Computed values

Experiment gives unstrained Ni3Sn (Pm-3m) a volume of 13.03 Å³/atom (diffraction). vdW-DF-cx gives L12 Ni3Sn (Pm-3m) ((001)-plane biaxial strain: +3%) an average volume per atom of 12.9 Å³ per atom. PBEsol predicts that tetragonal SrGeN2 (I-42d) has an average volume per atom of 14.2 Å³ per atom. PBEsol gives hexagonal Ti4CuInC2 (P-6m2) an average volume per atom of 13.6 Å³ per atom. r2SCAN+D3(BJ) gives rhombohedral YZnAsO (R-3m) an average volume per atom of 17.1 Å³ per atom.